At the r²SCANh level, SrMgF$_{4}$ [P2$_{1}$, #4] (using the r²SCAN-relaxed structure) shows a calculated band gap E$_{g}$ of 8.8 eV.

Experimentally, MgWO4 (P2/c) has a band gap of 4.06 eV (wolframite, direct, optical absorption). According to PBE0, wolframite-type MgWO$_{4}$ [P2/c, #13] has a calculated band gap E$_{g}$ of 5.7 eV.

According to r²SCANh, rutile-type CrO$_{2}$ has a calculated band gap E$_{g}$ of 0.0 eV.

According to HSE, KAg2SbS4 [I-42m] (on the r2SCAN+rVV10 structure) has a calculated band gap E$_{g}$ of 1.3 eV.

As measured, Cs2CdGe3S8 (P212121) has a band gap of 3.38 eV (orthorhombic). According to BLYP, Cs2CdGe3S8 [P212121] (remark: it relaxed far from the starting structure) has a calculated band gap E$_{g}$ of 2.1 eV.

In experiments on NiP2 (C2/c), the optical gap is 0.73 eV (300 K, direct). According to HSE, monoclinic NiP$_{2}$ [C2/c, #15] has a calculated band gap E$_{g}$ of 1.2 eV.

Measurements on NiCl2 (R-3m) find a band gap of 4.7 eV (single crystal, 100 K, photoconductivity). According to r²SCAN+D4, CdCl2-type NiCl$_{2}$ has a calculated band gap E$_{g}$ of 2.4 eV.

According to evGW0, La$_{2}$O$_{2}$Te [I4/mmm, #139] (using the r²SCAN-relaxed structure) has a calculated band gap E$_{g}$ of 3.5 eV.

At the HSE level, layered perovskite Sr$_{2}$RuO$_{4}$ [I4/mmm, #139] shows a calculated band gap E$_{g}$ of 1.6 eV.

Measurements on BiOCl (P4/nmm) find a band gap of 3.2 eV (approximate value). According to HSE06, corrected for spin-orbit coupling, tetragonal BiOCl [P4/nmm, #129] has a calculated band gap E$_{g}$ of 3.3 eV.

According to PBE0, Li$_{2}$ZnGe [F$\bar{4}$3m, #216] has a calculated band gap E$_{g}$ of 0.9 eV.

At the revPBE+D3 level, monoclinic InTaO$_{4}$ shows a calculated band gap E$_{g}$ of 3.7 eV.

In experiments on HgCl2 (Pnma), the band gap is 4.4 eV. According to r²SCAN0, HgCl2 [Pnma] has a calculated band gap E$_{g}$ of 5.3 eV.

Experiment gives LiZnP (F-43m) a band gap of 2.04 eV (half-Heusler). According to HSE, Nowotny–Juza LiZnP (using the r²SCAN-relaxed structure) has a calculated band gap E$_{g}$ of 1.9 eV.

In the lab, CuN3 (I41/a) shows a band gap of 4.17 eV. At the optB86b-vdW level, CuN3 [I41/a] shows a calculated band gap E$_{g}$ of 1.1 eV.

Experiment gives HfNiSn (F-43m) a band gap of 0.49 eV (roughly, above 200 K, from the activation of conduction, on a single crystal). At the r²SCAN, corrected for spin-orbit coupling level, half-Heusler HfNiSn shows a calculated band gap E$_{g}$ of 0.4 eV.